DFT results

Within DFT (PBEsol), Hf2Mo (I4/mmm) is found to have a volume per atom of 19.1 Å³ per atom. CuAl5 (Pmmm) was studied in optPBE-vdW, where its volume per atom equals 15.8 Å³ per atom. Within DFT (PBEsol), double perovskite Ca2LaTaO6 is found to have a volume per atom of 13.7 Å³ per atom. LaIrIn3 (I4mm) was studied in SevenNet-0 (machine-learned potential), where its volume per atom equals 25.3 Å³ per atom. Within r2SCAN meta-GGA, KRhO2 (P63/mmc) is found to have a volume per atom of 12.6 Å³ per atom. Within r²SCAN+D3(BJ)-ATM, LuCuO2 (P63/mmc) is found to have a volume per atom of 14.4 Å³ per atom. TiTa2CN2 (P-3m1) was studied in r²SCAN+SOC, where its volume per atom equals 10.4 Å³ per atom. La6AsP3Se2 (C2) was studied in HSEsol+SOC, where its volume per atom equals 27.3 Å³ per atom. Within DFT (PBEsol), PtAu3 (Pmm2) is found to have a volume per atom of 16.5 Å³ per atom. Cd3Cu (Pmm2) was studied in PET-OMAD-S (machine-learned potential), where its volume per atom equals 17.8 Å³ per atom. Au3InAl2 (P4/mmm) was studied in DFT (PBEsol), where its volume per atom equals 17.5 Å³ per atom. Within r2SCAN meta-GGA, Sc2RuIr (P4/mmm) is found to have a volume per atom of 16.4 Å³ per atom. AuGeAs2 (C2/m) was studied in BLYP, where its volume per atom equals 23.0 Å³ per atom. TePBr (P3m1) was studied in HSE06+D3(BJ), where its volume per atom equals 24.8 Å³ per atom. Within DFT-LDA, Ba2HfPtO6 (Fm-3m) is found to have a volume per atom of 13.0 Å³ per atom. Pb3Zr2TiO9 (P3m1) was studied in DFT (PBEsol), where its volume per atom equals 13.7 Å³ per atom. Within OFR2, Y3Zr2N4 (P-3m1) is found to have a volume per atom of 15.0 Å³ per atom. Within DFT (PBEsol), LiCuTe (F-43m) is found to have a volume per atom of 19.4 Å³ per atom. Within DFT (PBEsol), hexagonal FeGe (P6/mmm) (-2.4% uniaxial strain along [1-100]) is found to have a volume per atom of 13.7 Å³ per atom. Experiment gives unstrained FeGe (P213) a volume of 12.89 Å³/atom (diffraction). Within DFT (PBEsol), NbVTa2 (Fm-3m) is found to have a volume per atom of 16.5 Å³ per atom. Within SCAN, L10 MnAl (-2.4% biaxial strain in the (110) plane) is found to have a volume per atom of 12.8 Å³ per atom. Au2Te2Se (C2/m) was studied in DFT (PBEsol), where its volume per atom equals 23.0 Å³ per atom. Within vdW-DF-C09, cassiterite (SnO2) (+1.5% biaxial strain in the (100) plane) is found to have a volume per atom of 12.7 Å³ per atom. As measured, unstrained SnO2 (P42/mnm) has a volume of 11.92 Å³/atom (diffraction). Within r²SCAN+SOC, ordered LaLuP0.5Sb0.5Bi (P2/m) is found to have a volume per atom of 30.5 Å³ per atom. Within r²SCAN-L, K2PdS2 (Cmc21) is found to have a volume per atom of 24.9 Å³ per atom. Mo2GeSi3 (P4/nmm) was studied in PET-OMAD-S (machine-learned potential), where its volume per atom equals 13.7 Å³ per atom. BaCN2 (R-3m) was studied in TM, where its volume per atom equals 20.2 Å³ per atom. Within WC, Cd3SeTe2 (P63mc) is found to have a volume per atom of 32.0 Å³ per atom. LuTaN2 (P63/mmc) was studied in HSE06 hybrid DFT, where its volume per atom equals 11.5 Å³ per atom. Within MS-PBEl, MgZr3 (P-6m2) is found to have a volume per atom of 23.3 Å³ per atom. Within PBE0, Sn3Ge3SeSTe4 (Cm) is found to have a volume per atom of 28.7 Å³ per atom. Within optPBE-vdW, Ba3RhO6 (C2/m) (remark: not the ground state) is found to have a volume per atom of 17.1 Å³ per atom.